With r2SCAN+U, we obtain for tetragonal Ca3Mn2Ge3O12 in #88 a volume of 11.7 Å³ per atom. As measured, it has a volume of 11.68 Å³/atom (diffraction). Calculations on the Mössbauer signal from 119Sn nuclei in orthorhombic Dy6Ni2Sn in #71 with DFT-r2SCAN yield a mean isomer shift against CaSnO3 or SnO2 of 1.80 mm/s.